Calculated properties

MGGAC run on PbHf2GeO8 (Cmmm) finished: computed band gap = 1.87 eV
rev-vdW-DF2 run on In3NPAs (P3m1), under an applied pressure of 1 GPa finished: density of states within about 0.2 eV of the Fermi level = 0.118 states/eV per atom
GGA-PBEsol run on Zn4MgSeTe4 (Imm2) finished: lowest optical phonon at the zone centre (negative if imaginary) = 39.94 cm⁻¹, mean electronic relative permittivity = 8.007, long-wavelength refractive index (mean over directions) = 2.830
PET-MAD-S 1.6 (machine-learned potential) run on Ga2AlBP4 (P3m1), -1.5% biaxial strain in the (10-10) plane finished: volume = 17.8 Å³ per atom
MS2 run on AlCsSeS (Ama2), +1% uniaxial deformation along [001], cell otherwise fixed finished: energy relative to the unstrained cell = -0.070 meV/atom, uniaxial stress, positive in tension = 0.155 GPa
PBEsol on HSE06 bands with spin–orbit coupling run on AlGaScN3 (I4mm), ε_[001] = +1.6%, uniaxial finished: electron mobility at 300 K (mean over directions) = 252.1 cm²/(V s), electron mobility at 300 K (along the stress) = 0.974 cm²/(V s), electron mobility at 300 K (across the stress, on average) = 377.7 cm²/(V s), hole mobility at 300 K (mean over directions) = 189.5 cm²/(V s), hole mobility at 300 K (along the stress) = 72.12 cm²/(V s), hole mobility at 300 K (across the stress, on average) = 248.2 cm²/(V s)
r²SCAN run on L12 Mn3Ge (Pm-3m), -1.2% uniaxial strain along [001] finished: density of states within about 0.2 eV of the Fermi level = 0.606 states/eV per atom, mean Fermi velocity = 2.833 10⁵ m/s, spin polarisation near the Fermi level = -43.15 %, largest spin moment on one atom = 3.243 μB, energy relative to the unstrained cell = 0.904 meV/atom, uniaxial stress, positive in tension = -1.724 GPa; vs expt.: unstrained Mn3Ge (Pm-3m): ordered moment = 0.87 μB (powder, for Mn, saturation magnetisation per Mn)
r²SCAN run on Ba2SeH2 (I4/mmm) finished: volume = 24.3 Å³ per atom
r²SCAN run on YLa3O (Pm-3m), under an applied pressure of 1 GPa finished: volume = 27.5 Å³ per atom
GGA-PBEsol run on rock-salt InAs (Fm-3m) finished: density of states within about 0.4 eV of the Fermi level = 0.514 states/eV per atom
HSE run on CuAcF6 (C2/m) finished: computed band gap = 3.95 eV
RPA@r2SCAN run on ScRhZn4 (F-43m) finished: formation energy = -0.50 eV per atom
SevenNet-l3i5 (machine-learned potential) run on GaCu3Mg4 (P4/mmm) finished: volume = 16.5 Å³ per atom
r²SCAN run on Bi2Ag2SeTe3 (C2/m) finished: lowest optical phonon at the zone centre (negative if imaginary) = -28.47 cm⁻¹
DFT-LDA run on TaScO4 (P2_1/c) finished: formation energy = -3.55 eV per atom
CHGNet 0.3.0 (machine-learned potential) run on ZnCuSr2O4 (P4/mmm) finished: volume = 16.0 Å³ per atom
PET-OMat-S (machine-learned potential) run on Ni2PtCoFe2 (P4mm), under biaxial strain of -1.6% in the (110) plane finished: volume = 11.9 Å³ per atom
r²SCAN run on OsNbLiGe (F-43m) finished: hole mass (harmonic mean over directions) = 0.461 m_e
PET-OMat-S (machine-learned potential) run on Al2O3 (Cmc2_1), under biaxial strain of +2% in the (001) plane finished: energy relative to the unstrained cell = 8.528 meV/atom, mean in-plane stress, positive in tension = 4.819 GPa
SCAN+rVV10 run on MnTa (Pm-3m) finished: volume = 13.8 Å³ per atom
GGA-PBEsol run on AlGa3P3N (Pmm2) finished: volume = 17.4 Å³ per atom
r²SCAN run on SnCu2Te3 (Imm2), under biaxial strain of +3% in the (010) plane finished: lowest optical phonon at the zone centre (negative if imaginary) = 48.95 cm⁻¹
r²SCAN run on Cu2Au4Sc2B (I4/mmm) finished: density of states within about 0.2 eV of the Fermi level = 0.447 states/eV per atom
rMS-RPBEl run on RuMnHf2 (Fm-3m), lattice parameters set to Ta2MnRu values finished: density of states within about 0.2 eV of the Fermi level = 0.729 states/eV per atom, mean Fermi velocity = 4.537 10⁵ m/s, largest spin moment on one atom = 0.001 μB